Relaxed structures from a DFT study of interstitial Mo in BeO (P63mc)

They can include metastable forms and reference structures, such as a clean host or a free molecule. Learned potentials proposed many of the starting structures, and made any amorphous part.

A periodic cell (Be52MoO52, charge -2), relaxed in r2SCAN with forces of up to 0.43 eV/Å left:
105
Lattice="6.7271 6.991 0 -2.6908 9.3213 0 4.0363 2.3303 8.741" pbc="T T T"
Be 1.351 3.926 0.003
Be 5.425 6.178 0.039
Be 1.308 8.566 0.02
Be 1.414 13.045 0.25
O 1.362 3.88 1.63
O 0.001 6.209 1.628
O -1.334 8.524 1.599
O 1.326 8.546 1.644
O 6.743 8.545 1.645
O 4.032 8.55 1.617
O 0.04 10.89 1.588
O 2.731 10.862 1.628
O 5.377 10.883 1.607
O 5.435 6.226 1.683
O 4.035 13.206 1.65
O 2.695 6.212 1.754
O 1.375 13.101 1.799
Be 5.362 7.761 2.15
Be -1.284 10.086 2.141
Be 1.389 10.081 2.149
Be 6.726 10.115 2.138
Be 2.681 3.088 2.202
Be 4.025 5.445 2.16
Be 1.379 5.454 2.16
Be 2.681 7.725 2.166
Be 0.002 7.754 2.173
Be 4.057 10.085 2.177
Be 2.733 12.393 2.248
Be 5.395 12.437 2.162
Be 4.055 14.773 2.184
O 5.22 7.744 3.734
O 6.658 10.177 3.731
O 5.713 16.996 3.656
O 2.701 3.122 3.799
O 1.327 5.4 3.834
O 4.044 5.426 3.843
O 0.011 7.722 3.813
O 2.635 7.742 3.81
O 1.497 10.072 3.76
O 4.063 10.12 3.811
O 5.368 12.474 3.806
O 4.048 14.792 3.82
O 2.721 12.435 3.868
Be 0.207 10.873 4.23
Be 1.311 3.83 4.326
Be 2.676 6.194 4.332
Be 1.337 8.525 4.346
Be 6.289 8.698 4.343
Be 5.403 15.584 4.312
Be 4.036 3.903 4.379
Be 5.372 6.255 4.352
Be 3.919 8.547 4.41
Be 2.755 10.878 4.39
Be 5.357 10.944 4.377
Be 4.044 13.248 4.367
Be 6.735 13.193 4.352
Mo 7.802 8.382 5.816
O 5.847 8.974 5.792
O 0.427 10.99 5.821
O 4.037 3.935 6.032
O 2.643 6.179 6.004
O 5.329 6.203 5.996
O 1.252 8.53 6.003
O 3.678 8.624 5.952
O 8.028 10.777 5.968
O 2.769 10.931 6.022
O 5.307 11.095 6.01
O 6.739 13.192 6.016
O 4.005 13.263 6.013
O 5.407 15.41 6.017
Be 4.011 5.463 6.541
Be 2.604 7.755 6.535
Be 1.442 10.083 6.516
Be 4.041 10.075 6.504
Be 2.687 12.45 6.535
Be 8.057 12.37 6.518
Be 6.743 14.716 6.546
Be 3.982 14.769 6.489
Be 2.739 3.038 6.566
Be 5.751 7.663 6.614
Be 6.541 10.164 6.617
Be 5.349 12.519 6.56
Be 7.833 7.142 7.275
O 4.044 5.443 8.205
O 6.758 5.474 8.204
O 2.669 7.755 8.202
O 5.357 7.773 8.214
Be 6.878 8.591 8.21
O 4.046 10.099 8.185
O 9.436 10.074 8.222
O 6.669 10.216 8.248
O 2.699 12.442 8.196
O 8.087 12.404 8.171
O 5.374 12.468 8.209
O 6.747 14.711 8.233
O 8.101 17.074 8.186
Be 4.045 3.888 8.74
O 8.188 7.568 8.67
Be 4.05 8.543 8.698
Be 2.709 10.864 8.706
Be 8.065 10.866 8.728
Be 4.041 13.22 8.718
Be 6.757 13.17 8.731
Be 9.419 13.206 8.713
Be 8.084 15.527 8.739

A periodic cell (Be52MoO52, charge -2), relaxed in r2SCAN with forces of up to 0.49 eV/Å left:
105
Lattice="6.7271 6.991 0 -2.6908 9.3213 0 4.0363 2.3303 8.741" pbc="T T T"
Be -0.002 1.571 0.046
Be 2.769 6.125 0.041
Be 5.421 6.212 0.029
Be 4.043 8.541 0.029
Be 5.349 10.86 0.033
Be 1.287 3.944 0.081
Be 0.006 6.174 0.053
Be -1.294 8.567 0.063
Be 1.387 13.202 0.072
Be 4.122 13.253 0.099
Be 1.538 8.223 0.252
Be -0.112 11.154 0.259
Be 1.287 10.028 1.353
O 1.314 3.893 1.718
O 4.04 3.886 1.721
O 0.012 6.181 1.709
O 2.75 6.171 1.688
O 5.41 6.21 1.683
O 4.048 8.519 1.694
O 6.714 8.541 1.693
O -1.306 8.566 1.693
O 2.722 10.861 1.671
O 5.37 10.854 1.694
O 4.093 13.222 1.748
O 1.401 8.377 1.806
O -0.089 10.961 1.822
Be 1.395 5.417 2.196
Be 4.085 5.415 2.239
Be 5.392 7.758 2.227
Be 3.995 10.076 2.217
Be 6.72 10.09 2.228
Be 2.674 12.371 2.178
Be 5.398 12.4 2.229
Be 4.072 14.78 2.216
Be 2.693 3.133 2.298
Be 2.739 7.721 2.299
Be 0.019 7.76 2.251
Be -1.34 10.119 2.265
O 1.456 5.386 3.786
O 0.008 7.76 3.85
O 2.648 12.371 3.794
O 4.058 14.782 3.826
O 2.705 3.109 3.913
O 4.096 5.419 3.884
O 2.726 7.72 3.917
O 5.399 7.753 3.879
O 8.069 7.782 3.871
O 4.036 10.058 3.864
O 6.747 10.079 3.86
O 5.407 12.4 3.887
O 1.34 10.053 4.032
Be 3.945 13.2 4.24
Be 6.883 13.193 4.242
Be 1.368 3.859 4.41
Be 4.05 3.859 4.404
Be 2.75 6.18 4.424
Be 5.43 6.198 4.449
Be 4.048 8.511 4.42
Be 6.745 8.527 4.42
Be 1.346 8.551 4.442
Be 0.05 10.839 4.405
Be 2.65 10.814 4.371
Be 5.388 10.808 4.4
Be 5.408 15.562 4.391
O 7.023 13.112 5.752
O 3.836 13.19 5.774
O 5.412 10.687 5.99
Be 5.475 12.899 5.951
O 5.423 15.689 5.958
O 4.019 3.872 6.053
O 2.767 6.171 6.061
O 5.42 6.202 6.082
O 1.357 8.499 6.12
O 4.039 8.473 6.056
O 6.745 8.515 6.059
O 9.447 8.561 6.095
O 2.704 10.836 6.063
O 8.098 10.818 6.053
Be 2.661 12.411 6.508
Be 8.134 12.377 6.542
Be 2.708 3.09 6.601
Be 4.095 5.427 6.601
Be 2.686 7.723 6.606
Be 5.41 7.728 6.6
Be 8.111 7.791 6.578
Be 4.034 10.001 6.55
Be 6.751 10.042 6.584
Be 1.364 10.064 6.588
Be 4.22 14.695 6.689
Be 6.666 14.735 6.703
O 5.47 13.822 7.124
Mo 4.807 12.018 7.786
O 8.134 7.743 8.243
O 4.028 9.991 8.245
O 6.85 9.952 8.245
O 8.078 12.414 8.194
O 2.689 12.48 8.238
O 4.024 5.444 8.261
O 2.722 7.74 8.268
O 5.386 7.786 8.261
O 9.448 10.105 8.256
O 8.132 17.127 8.268
O 6.631 5.614 8.373
O 6.869 14.892 8.416
Be 6.648 13.23 8.729

A periodic cell (Be52MoO52, charge -2, net moment 2 μB), relaxed in r2SCAN with forces of up to 0.40 eV/Å left:
105
Lattice="6.7271 6.991 0 -2.6908 9.3213 0 4.0363 2.3303 8.741" pbc="T T T"
Be 1.346 3.912 0.014
Be 5.437 6.184 0.037
Be 2.726 10.838 0.004
Be 4.053 13.201 0.005
Be 1.432 13.054 0.249
O 1.365 3.884 1.635
O 0.004 6.215 1.631
O -1.331 8.526 1.603
O 1.337 8.548 1.631
O 4.033 8.559 1.611
O 0.043 10.892 1.596
O 2.726 10.868 1.641
O 5.38 10.894 1.613
O 2.707 6.214 1.728
O 5.432 6.226 1.676
O 6.743 8.553 1.652
O 4.038 13.212 1.656
O 1.376 13.123 1.791
Be 5.359 7.765 2.139
Be -1.284 10.087 2.147
Be 6.729 10.133 2.138
Be 2.683 3.096 2.203
Be 1.386 5.462 2.162
Be 4.028 5.453 2.174
Be 2.687 7.732 2.154
Be 0.012 7.758 2.167
Be 1.388 10.083 2.156
Be 4.057 10.094 2.176
Be 2.732 12.401 2.249
Be 5.397 12.447 2.169
Be 4.055 14.774 2.184
O 5.212 7.757 3.718
O 6.653 10.232 3.732
O 5.729 16.976 3.662
O 2.704 3.131 3.801
O 1.342 5.421 3.821
O 4.045 5.44 3.844
O 0.02 7.717 3.811
O 2.631 7.754 3.801
O 1.486 10.083 3.777
O 4.063 10.13 3.811
O 5.367 12.493 3.812
O 4.044 14.786 3.82
O 2.715 12.439 3.865
Be 2.68 6.213 4.341
Be 6.208 8.813 4.293
Be 0.196 10.9 4.25
Be 5.417 15.529 4.311
Be 1.328 3.858 4.365
Be 4.035 3.913 4.384
Be 5.377 6.265 4.355
Be 1.333 8.532 4.355
Be 3.903 8.555 4.407
Be 2.748 10.882 4.391
Be 5.349 10.98 4.386
Be 4.035 13.242 4.374
Be 6.75 13.193 4.36
Mo 7.696 8.194 5.678
O 5.838 8.908 5.775
O 3.676 8.648 5.948
O 0.322 10.99 5.854
O 4.03 3.93 6.029
O 2.672 6.235 6.01
O 5.331 6.181 6
O 1.239 8.538 6.012
O 2.731 10.927 6.021
O 8.105 10.962 5.986
O 5.332 11.055 6.001
O 3.989 13.211 6.016
O 6.757 13.179 6.017
O 5.406 15.254 6.065
Be 2.664 3.073 6.539
Be 4.003 5.457 6.541
Be 2.608 7.785 6.541
Be 1.401 10.1 6.52
Be 4.047 10.092 6.502
Be 2.664 12.438 6.539
Be 8.088 12.435 6.535
Be 3.97 14.704 6.505
Be 6.728 10.094 6.556
Be 5.37 12.483 6.554
Be 6.756 14.676 6.569
Be 5.687 7.641 6.655
Be 7.804 7.06 7.249
O 4.041 5.439 8.21
O 6.757 5.47 8.218
O 2.674 7.767 8.209
O 5.344 7.765 8.232
Be 6.873 8.554 8.228
O 4.053 10.103 8.184
O 9.426 10.068 8.212
O 6.706 10.18 8.217
O 2.697 12.442 8.203
O 8.096 12.423 8.194
O 5.387 12.459 8.207
O 8.105 17.078 8.191
O 6.761 14.706 8.254
O 8.212 7.572 8.604
Be 4.039 3.883 8.736
Be 4.043 8.553 8.707
Be 2.715 10.866 8.707
Be 5.373 10.881 8.731
Be 8.072 10.87 8.72
Be 4.049 13.209 8.723
Be 9.421 13.216 8.721

A periodic cell (Be52MoO52, charge -2), relaxed in r2SCAN with forces of up to 0.34 eV/Å left:
105
Lattice="6.7271 6.991 0 -2.6908 9.3213 0 4.0363 2.3303 8.741" pbc="T T T"
Be 1.252 8.557 0.031
Be 5.356 10.798 0.007
Be 2.63 11 0.03
Be 1.326 13.255 0.019
Mo 4.934 7.935 1.215
O 3.304 9.028 1.346
O 5.536 5.881 1.401
O 7.015 8.566 1.438
O 1.323 3.903 1.624
O 3.97 3.986 1.641
O -0.025 6.209 1.63
O 2.598 6.253 1.599
O -1.358 8.524 1.605
O 1.166 8.559 1.648
O 0.011 10.901 1.632
O 5.402 10.914 1.643
O 2.508 11.105 1.591
O 4.079 13.158 1.63
Be 2.682 3.15 2.134
Be 1.321 5.436 2.138
Be 4.102 5.66 2.113
Be 6.678 9.975 2.109
Be -1.305 10.079 2.122
Be 1.356 10.148 2.126
Be 2.639 12.515 2.141
Be 4.078 14.706 2.126
Be -0.051 7.761 2.156
Be 2.718 7.8 2.226
Be 5.376 12.406 2.16
Be 4.32 9.839 2.301
Be 5.08 7.869 3.07
O 2.681 3.125 3.803
O 1.335 5.45 3.812
O 4.046 5.486 3.827
O -0.05 7.772 3.817
O 8.058 7.769 3.805
O 1.34 10.113 3.802
O 6.728 10.08 3.834
O 5.378 12.426 3.818
O 2.682 12.476 3.809
O 4.021 14.76 3.817
O 2.612 7.805 3.889
O 4.008 10.138 3.891
Be 1.343 3.897 4.33
Be 4.03 3.919 4.305
Be 2.684 6.237 4.34
Be 1.281 8.563 4.342
Be 0 10.878 4.301
Be 2.666 10.924 4.308
Be 4.038 13.208 4.335
Be 6.708 13.217 4.331
Be 5.351 15.541 4.343
O 5.428 7.739 4.404
Be 5.379 10.887 4.36
Be 5.392 6.128 4.486
Be 3.898 8.626 4.511
Be 6.803 8.579 4.462
O 4.057 3.904 5.935
O 6.732 17.83 5.925
O 2.7 6.231 5.976
O 1.317 8.533 5.984
O 2.684 10.894 5.965
O 5.369 10.894 5.988
O 8.081 10.899 5.997
O 4.054 13.213 5.979
O 6.703 13.229 5.961
O 5.356 15.541 5.988
O 5.391 6.145 6.102
O 3.968 8.584 6.104
O 6.788 8.591 6.077
Be 2.74 3.078 6.469
Be 4.021 5.424 6.54
Be 5.386 7.768 6.529
Be 8.087 7.772 6.531
Be 1.365 10.084 6.482
Be 6.718 10.124 6.519
Be 2.709 12.433 6.493
Be 5.383 12.442 6.533
Be 8.066 12.482 6.473
Be 6.703 14.78 6.531
Be 2.655 7.76 6.58
Be 4.017 10.132 6.564
Be 4.047 14.742 6.581
O 9.745 9.884 7.963
O 4.038 5.439 8.143
O 8.059 7.768 8.133
O 6.584 10.12 8.1
O 2.809 12.407 8.109
O 7.997 12.61 8.055
O 8.174 16.982 8.087
O 6.735 5.441 8.209
O 2.699 7.723 8.2
O 5.378 7.77 8.178
O 4.013 10.091 8.186
O 5.386 12.447 8.173
O 6.698 14.835 8.163
Be 4.167 3.871 8.598
Be 9.517 8.385 8.571
Be 7.578 11.226 8.608
Be 5.369 6.223 8.727
Be 4.026 8.527 8.722
Be 6.728 8.592 8.707
Be 2.69 10.862 8.693
Be 4.062 13.214 8.738
Be 8.1 15.498 8.726

A periodic cell (Be52MoO52, charge +5, net moment 1 μB), relaxed in r2SCAN with forces of up to 0.42 eV/Å left:
105
Lattice="6.7271 6.991 0 -2.6908 9.3213 0 4.0363 2.3303 8.741" pbc="T T T"
Be 0.008 1.527 0.043
Be 1.328 3.87 0.039
Be 2.695 6.191 0.048
Be 5.394 6.195 0.043
Be 1.352 8.541 0.053
Be -1.33 8.552 0.058
Be -0.028 10.874 0.052
Be 4.153 9.935 1.171
Be 5.56 12.405 1.225
Be 2.56 12.499 1.27
O 3.979 3.915 1.609
O 0.068 6.222 1.604
O 4.056 8.471 1.588
O 2.738 10.876 1.587
O 4.057 13.094 1.64
O 1.334 3.876 1.686
O 2.699 6.206 1.697
O 5.405 6.175 1.689
O -1.342 8.509 1.696
O 1.361 8.547 1.699
O 6.725 8.54 1.685
O 0.013 10.868 1.69
O 5.381 10.861 1.679
Be 2.684 3.093 2.212
Be 1.368 5.419 2.217
Be 4.042 5.446 2.22
Be 5.403 7.745 2.209
Be 0.003 7.755 2.217
Be 2.693 7.755 2.21
Be 6.798 10.048 2.232
Be -1.346 10.081 2.212
Be 1.281 10.055 2.229
Be 4.052 14.791 2.248
Mo 4.049 11.517 2.98
O 2.716 3.098 3.857
O 1.347 5.434 3.901
O 4.034 5.429 3.881
O 0.005 7.747 3.878
O 8.067 7.748 3.856
O 2.699 7.76 3.897
O 5.376 7.768 3.854
O 1.33 10.088 3.871
O 6.765 10.085 3.874
O 4.041 14.746 3.877
O 4.027 10.081 3.997
O 2.724 12.417 4.033
O 5.352 12.409 4.051
Be 1.401 3.86 4.394
Be 3.981 3.916 4.414
Be 2.699 6.202 4.359
Be 5.384 6.222 4.39
Be 4.054 8.426 4.442
Be 1.336 8.526 4.396
Be 6.738 8.505 4.4
Be -0.056 10.868 4.393
Be 6.783 13.242 4.417
Be 5.39 15.545 4.402
Be 4.025 13.376 4.626
Be 2.382 10.888 4.659
Be 5.703 10.869 4.652
O 4.044 3.862 6.043
O 5.399 6.208 6.025
O 6.73 8.531 6.032
O 9.421 8.533 6.031
O 1.34 8.537 6.092
O 4.051 8.542 6.063
O 8.075 10.846 6.051
O 2.671 10.863 6.149
O 5.406 10.862 6.137
O 6.725 13.202 6.101
O 5.382 15.529 6.061
O 2.685 6.209 6.212
O 4.028 13.22 6.157
Be 4.142 5.376 6.54
Be 2.711 7.825 6.483
Be 8.029 12.357 6.485
Be 6.698 14.773 6.517
Be 2.712 3.076 6.572
Be 5.419 7.744 6.573
Be 8.073 7.777 6.563
Be 6.75 10.031 6.624
Be 1.299 10.108 6.625
Be 4.043 10.093 6.622
Be 5.35 12.421 6.632
Be 4.031 14.787 6.625
Be 2.678 12.434 6.67
Be 2.754 6.172 8.039
O 4.072 5.396 8.194
O 6.696 5.434 8.242
O 5.42 7.74 8.211
O 8.075 7.797 8.213
O 4.054 10.119 8.237
O 6.705 10.053 8.234
O 9.45 10.052 8.21
O 5.362 12.414 8.248
O 8.078 17.09 8.245
O 2.723 7.771 8.309
O 2.689 12.416 8.279
O 8.08 12.381 8.286
O 6.71 14.764 8.327
Be 6.668 13.154 8.542
Be 8.087 15.592 8.543
Be 4.237 8.639 8.696
Be 8.08 10.622 8.687
Be 5.203 15.643 8.695

A periodic cell (Be52MoO52, charge +5, net moment 1 μB), relaxed in r2SCAN with forces of up to 0.42 eV/Å left:
105
Lattice="6.7271 6.991 0 -2.6908 9.3213 0 4.0363 2.3303 8.741" pbc="T T T"
Be 0.033 6.221 0
Be 5.495 6.3 0.026
Be -0.057 10.718 0.028
Be 2.763 10.625 0.068
Be 4.284 13.229 0.067
Be 2.565 4.728 1.216
O 3.883 3.958 1.523
O 1.361 3.914 1.626
O 2.679 6.175 1.63
O 5.414 6.217 1.645
O 4.045 8.514 1.639
O 6.738 8.553 1.64
O -0.006 10.833 1.643
O 5.383 10.862 1.645
O -0.028 6.237 1.677
O -1.345 8.527 1.695
O 1.345 8.524 1.66
O 2.7 10.834 1.663
O 4.044 13.187 1.667
Be 0.006 7.78 2.149
Be 2.706 7.821 2.201
Be 5.399 7.79 2.193
Be 4.066 10.047 2.211
Be -1.374 10.096 2.171
Be 1.354 10.066 2.205
Be 6.663 10.065 2.207
Be 5.379 12.392 2.206
Be 4.035 14.734 2.191
Be 2.646 2.927 2.283
Be 1.162 5.538 2.348
Be 4.162 5.556 2.287
Be 2.866 12.293 2.259
O 2.696 3.086 3.825
O 4.04 5.428 3.83
O 2.706 7.746 3.811
O 5.388 7.76 3.825
O 8.071 7.768 3.839
O 1.356 10.092 3.82
O 4.039 10.075 3.835
O 6.732 10.097 3.819
O 2.686 12.411 3.807
O 5.367 12.399 3.824
O 4.023 14.744 3.846
O 1.332 5.427 3.862
O -0.017 7.763 3.99
Be 5.34 15.55 4.049
Be 1.444 8.583 4.334
Be 6.705 8.558 4.342
Be 1.344 3.853 4.389
Be 4.043 3.866 4.371
Be 2.69 6.216 4.391
Be 5.368 6.233 4.365
Be 4.051 8.536 4.373
Be 2.703 10.849 4.381
Be 5.367 10.847 4.375
Be 0.032 10.856 4.367
Be 6.689 13.091 4.377
Be 4.032 13.167 4.358
Be 6.786 14.721 5.827
O 4.044 3.87 5.998
O 2.678 6.208 6.011
O 5.354 6.216 6.002
O 1.382 8.54 5.984
O 4.051 8.531 6.024
O 9.444 8.538 5.995
O 6.713 8.561 5.998
O 2.692 10.851 6.019
O 5.373 10.875 6.016
O 8.082 10.859 6.009
O 4.022 13.169 5.993
O 6.715 13.169 5.999
O 5.38 15.524 6.252
Be 8.075 7.913 6.385
Be 3.896 14.668 6.386
Be 2.708 3.115 6.534
Be 3.988 5.408 6.509
Be 2.72 7.748 6.545
Be 5.379 7.771 6.491
Be 1.368 10.079 6.528
Be 4.04 10.085 6.541
Be 6.718 10.143 6.511
Be 2.669 12.382 6.537
Be 5.37 12.406 6.532
Be 8.084 12.406 6.544
O 6.549 5.321 8.149
O 3.985 5.392 8.169
O 2.79 7.743 8.213
O 5.461 7.729 8.247
O 8.083 7.949 8.151
O 4.048 10.083 8.22
O 9.442 10.087 8.192
O 6.716 10.165 8.181
O 2.669 12.37 8.206
O 8.108 12.365 8.197
O 5.381 12.465 8.212
O 8.06 17.029 8.216
O 7.066 14.554 8.315
Mo 5.582 15.405 8.254
Be 5.191 6.177 8.631
Be 6.677 8.72 8.63
Be 4.03 3.861 8.728
Be 2.702 10.846 8.733
Be 5.362 10.879 8.733
Be 8.118 10.852 8.729
Be 9.409 13.172 8.737
